First-principles data

compound	symmetry	system	functional	remark	result	lab value
In2Ga2AlAs5	R3m	uniaxially strained by +2% along [1-100]	DFT (PBE)	-	V/N 26.3 Å3/atom	-
SnSi3C4	P-43m	-	DFT (PBEsol)	-	C44 190.0 GPa; νH 0.199; Vickers hardness HV from an empirical formula 22.30 GPa; vL (polycrystal) 9.344 km s⁻¹; speed of sound (shear waves, polycrystal) 5.726 km s⁻¹; Debye temperature from elastic constants 832.2 K	-
marcasite-type RuTe2	Pnnm	+1.2% uniaxial strain along [100]	HSE06@PBE	-	calculated direct band gap 1.650 eV	-
C14 Laves phase ThMn2	-	-	DFT (r2SCAN)	-	unit-cell parameter a 5.534 Å; c lattice constant 9.190 Å; calculated density 9.319 g/cm^3; average nearest-neighbor distance 2.883 Å; minimum distance from Mn to its nearest neighbors 2.684 Å; longest Mn bond length in the first coordination shell 3.282 Å	a = 5.48, c = 8.95 Å (X-ray precession and powder diffraction)
PtNiGeSi	Pm	-	PET-OMat-S (machine-learned potential)	-	heat of formation -0.46 eV/atom	-
Hf5CN4	I4/m	-	DFT (PBE)	-	heat of formation -1.62 eV/atom	-
germanium(II) fluoride (GeF2)	P212121	-	rev-vdW-DF2	doubtful: two programs disagree under rev-vdW-DF2	V/N 15.7 Å3/atom	volume = 16.73 Å³/atom (diffraction)
HgZn2SeTe2	P3m1	P = 6 GPa	Stillinger-Weber (force field)	without LO-TO splitting	highest phonon wavenumber at q = 0 (without LO–TO splitting) 328 1/cm	-
CdCrTe2	Cm	-	PET-OMat-S (machine-learned potential)	not the ground state; doubtful	Debye temperature from elastic constants 130.3 K	-
Mn2AlGa2	Cmmm	-	DFT (PBE)	-	V/N 14.4 Å3/atom	-
ZrMoN2	P-3m1	-	PBEsol+SOC	-	heat of formation -1.05 eV/atom	-
Sr4In2PN	Amm2	-	DFT (PBE)	-	V/N 30.5 Å3/atom	-
NbMoCSi	R3m	-2.4% biaxial strain in the (11-20) plane	DFT (PBEsol)	-	V/N 13.1 Å3/atom	-
TiWCN	P3m1	uniaxially strained by -2% along [0001]	PET-OMat-S (machine-learned potential)	-	strain energy 9.498 meV per atom; uniaxial stress (tension positive) -14.92 GPa	-
Y3AlO6	Cm	+1.2% (001) biaxial strain	DFT (PBEsol)	-	V/N 14.1 Å3/atom	-
GeSi11C2	R3m	-	PET-OMat-S (machine-learned potential)	-	modulus of rigidity (Hill average) 57.83 GPa; E_VRH 143.9 GPa; C11 159.3 GPa; C12 50.68 GPa; C13 51.71 GPa; C33 227.0 GPa	-